Simulation summary

Ba₃Zr₂SnO₉ in P4/mmm; MACE-MPA-0 (machine-learned potential); bulk modulus: 142 GPa
ordered Ge₀.₅Sn₀.₅O in P2₁/m, pressurized to 9 GPa; PBE+D3(BJ); volume: 14 Å³ per atom
SnPbSi6 in R3m; GFN1-xTB (tight binding); lowest optical phonon at the zone centre (negative if imaginary): 28.29 cm⁻¹
ordered Sc₀.₂₅Ga₀.₂₅Al₀.₅N in P4mm; DFT (PBE); calculated band gap: 0.8 eV
Cd₂SO in P4/mmm, biaxial ε∥ = -0.5%, (110) plane; r2SCAN meta-GGA; energy relative to the unstrained cell: 0.470 meV/atom; mean in-plane stress, positive in tension: -0.905 GPa
GeSiN2O in P21, +2.25% biaxial strain in the (100) plane; PET-OMat-S (machine-learned potential); volume: 14 Å³ per atom
ordered WS₁.₅Te₀.₅ in P3m1; PBE+rVV10L (remark: doubtful: it includes the strain energy of another functional's geometry); formation energy: -0.6 eV per atom
TaMo₃S₄Se₄ in P3m1, biaxial ε∥ = -2%, (0001) plane; DFT-LDA; density of states within about 0.4 eV of the Fermi level: 0.234 states/eV per atom
RbRu₂Ge₂ in Fddd, biaxial ε∥ = +2%, (100) plane; DFT (PBE) (remark: doubtful); density of states within about 0.2 eV of the Fermi level: 0.547 states/eV per atom
LiAg₃Rh₂O₆ in C2/m, [001] axis strained uniaxially by +4.5%; DFT (PBE); calculated band gap: 0.0 eV
PbSiN₂ in R3m; rSCAN; calculated band gap: 1.3 eV
1T-TaSe₂ in P3̄m1, biaxial ε∥ = -2.25%, (0001) plane; rev-vdW-DF2; volume: 22 Å³ per atom; vs experimental value: unstrained TaSe2 (P63/mmc): volume 21.58 Å³/atom (diffraction)